crystal	space group	system	theory	remark	result	experiment
NaAlH4	I41/a	-3% biaxial strain in the (001) plane	PBE	-	volume 11.1 Å³/atom	unstrained NaAlH4 (I41/a): volume = 11.92 Å³/atom (diffraction)
ScBN2	P-62m	on the lattice of AlBN2	LDA	doubtful: the gap is so narrow that the bands may be crossed or inverted	theoretical band gap 0.06 eV	-
Sn2SiGeSe8	-	2D sheet, +2.4% biaxial strain in its plane	LDA	-	theoretical smallest direct gap 0.417 eV	-
Hf3S5Te	-	2D sheet, +3% biaxial strain in its plane	HSE06@PBE	-	theoretical smallest direct gap 2.542 eV	-
Hg4Zn2Se3Te3	Pm	+1% biaxial strain in the (100) plane	PBE	-	energy relative to the unstrained cell 1.048 meV/atom; mean in-plane stress, positive in tension 0.608 GPa	-
alpha-titanium	P63/mmc	-	PET-OMat-S (machine-learned potential)	-	volume 17.3 Å³/atom	volume = 17.66 Å³/atom (diffraction)
YFeO3	P63/mmc	+1.5% biaxial strain in the (0001) plane	r2SCAN	not the ground state	volume 12.8 Å³/atom	unstrained YFeO3 (Pnma): volume = 11.19 Å³/atom (diffraction)
B3N2P	Imm2	-	PBE	-	shear modulus (Hill average) 246.1 GPa; Young's modulus (Hill average) 561.2 GPa	-
InAl3C3	P-6m2	+0.5% uniaxial strain along [0001]	LDA	-	density of states within about 0.2 eV of the Fermi level 0.272 states/eV per atom	-
K4ZnPAs	R3m	-	r2SCAN	-	theoretical band gap 1.16 eV	-
SnPb3Se2Te2	C2/m	-	PBE	doubtful	hole mass (harmonic mean over directions) 0.106 m_e	-
Cu2InGaO4	P-3m1	-	PBEsol	-	theoretical band gap 0.50 eV	-
β-zinc pyrovanadate	-	-3.6% uniaxial strain along [100]	MACE-MPA-0+D3(BJ) (machine-learned potential)	-	energy relative to the unstrained cell 3.239 meV/atom; uniaxial stress, positive in tension -2.579 GPa	-
CdZnNb2S7	C2	-0.75% biaxial strain in the (001) plane	PBEsol	-	volume 23.0 Å³/atom	-
cristobalite-type aluminum orthophosphate	I-4	-	PBE	-	theoretical smallest direct gap 5.654 eV	-
Ag5CrF8	R-3m	-	PBE+U	-	largest spin moment on one atom 2.930 μB	-
iron monosilicide	P213	on the lattice of RuSi	RPBE	-	theoretical band gap 0.00 eV	unstrained FeSi (ε, B20, P213): band gap = 0.06 eV
Ba2Mn2Sb2O	P63/mmc	+2% biaxial strain in the (0001) plane, other dimensions held	PBEsol	-	spin polarisation near the Fermi level -46.50 %; largest spin moment on one atom 4.096 μB; energy relative to the unstrained cell 7.505 meV/atom; mean in-plane stress, positive in tension 2.302 GPa	-
BaPbTi2O6	P4/mmm	-	PBE	-	density 6.951 g/cm³; mean distance to the nearest neighbour 2.157 Å; lattice constant a 4.004 Å; lattice constant c 7.992 Å; mean distance from the Pb site to its 12 nearest neighbours 2.814 Å	-
SnSi4C5	I-4m2	at 15 GPa	PBEsol	-	volume 10.6 Å³/atom	-
BaCaTi2O6	P4/mmm	+0.5% biaxial strain in the (001) plane	PBEsol	without LO-TO splitting	highest zone-center phonon frequency 777 cm-1	-
CoFe	R-3m	started as CuPt type	PET-OMat-S (machine-learned potential)	-	energy relative to the R-3m structure -13.15 meV/atom	-
CaCu5-type GdCo5	-	-	PBE	-	lattice constant a 4.930 Å; lattice constant c 3.954 Å; density 9.018 g/cm³; mean distance to the nearest neighbour 2.504 Å	a = 4.979, c = 3.972 Å (CaCu5 type), density = 8.8 g/cm³ (CaCu5 type)
spinel ZnGa2O4	Fd-3m	+3% uniaxial strain along [111]	GFN1-xTB (tight binding)	-	energy relative to the unstrained cell 3.948 meV/atom; uniaxial stress, positive in tension 3.545 GPa	-
Sr2SnTiO6	P4/mmm	-	r2SCAN	-	volume 12.7 Å³/atom	-
PdPtSn2	Pmn21	on the lattice of PdNiSn2	PBEsol	-	mean distance to the nearest neighbour 2.627 Å; mean distance from the Pt site to its 10 nearest neighbours 2.816 Å	-
Au2PdIn	P3m1	-	SevenNet-l3i5 (machine-learned potential)	-	formation energy -0.12 eV/atom	-
Cu2InAlO4	P2/m	-0.75% uniaxial strain along [010]	PBEsol	-	longest distance from Al to its first shell of neighbours 1.973 Å; mean transverse strain 0.161 %	-
PbCdS2	P3m1	-	HSE06@PBE	-	theoretical band gap 1.83 eV	-
monoclinic Cr3Te4	-	-	MACE-MPA-0 (machine-learned potential)	-	formation energy -0.21 eV/atom	-
L12 MnPt3	-	-	vdW-DF-C09	-	theoretical band gap 0.00 eV	-
In2Ga2SbAs3	R3m	-	optB88-vdW	-	formation energy -0.20 eV/atom	-